First-principles data

Q: What does r2SCAN give for a 2D slab of orthorhombic GeS (1L)?
A: The ionisation energy is 5.17 eV.
In experiments on GeS (orthorhombic layered, Pnma), the ionisation energy is 5.74 eV (XPS).

Task: estimate the SCAN result for the (001) surface of alpha-cristobalite GeO2 in P41212 (10.8 Å film).
Answer: ionisation energy 8.35 eV

Q: What does HSE06 give for a Ge2BiSbTe5(010) slab in Cm (6.2 Å thick film) (remark: doubtful: differences from other cells or methods may come from unequal k-meshes, smearings or other settings)?
A: The ionisation energy is 4.89 eV.

Q: What does r2SCAN+D4 give for a 2D slab of InSbSeTe2?
A: The ionisation energy is 5.57 eV.

Q: What does PBEsol+D3 give for a 2D slab of In3GaSe4 in P21/m (2 layers thick)?
A: The ionisation energy is 5.60 eV.

Q: What does PBEsol give for a corundum-type In2O3(0001) slab (4.9 Å thick film)?
A: The ionisation energy is 5.65 eV.
When In2O3 (Ia-3) is measured, the ionisation energy is 8.15 eV.

Task: estimate the r2SCAN result for an YScInN3(100) slab in C2/m (14.7 Å thick film).
Answer: ionisation energy 3.23 eV

Q: What does optB86b-vdW give for a 2D slab of PtSSe in C2/m (1L)?
A: The ionisation energy is 6.05 eV.

Task: estimate the HSE06 result for a 2D slab of Bi2InSbTe6 in Cm (2 layers thick) (remark: doubtful).
Answer: ionisation energy 5.06 eV

Task: estimate the PBE+D3(BJ) result for a sheet of CuInTe2 in P-4m2 (1 layer).
Answer: ionisation energy 4.56 eV

Task: estimate the PW91 result for a sheet of α-GeSe in Pnma (1 layer).
Answer: ionisation energy 4.60 eV
When GeSe (orthorhombic (GeS-type, Pnma)) is measured, the ionisation energy is 5.47 eV (photoemission).

Q: What does LDA give for a CsPbBr3(100) slab in I4/mcm (7.9 Å thick film)?
A: The ionisation energy is 6.16 eV.
Experiment gives CsPbBr3 (orthorhombic perovskite, Pnma) an ionisation energy of 6.53 eV (film, UPS with fitted band onset).

Q: What does r2SCAN+D3(BJ) give for a tetragonal ZrOS(100) slab (3.6 Å thick film)?
A: The ionisation energy is 6.69 eV.

Q: What does PBEsol give for a CdZnSe2(11-20) slab in P3m1 (4.1 Å thick film)?
A: The ionisation energy is 5.99 eV.

Task: estimate the r2SCAN+rVV10 result for an InAl2SbAs2(100) slab in Imm2 (10.5 Å thick film).
Answer: ionisation energy 5.14 eV

Q: What does PBE+D4 give for a (11-20)-cut slab of In2PSb (thickness ≈ 9 Å, indexed as {110} in the underlying cubic cell, As substituted for the outermost Sb) (remark: doubtful: the smearing may have much effect on the result)?
A: The ionisation energy is 5.01 eV.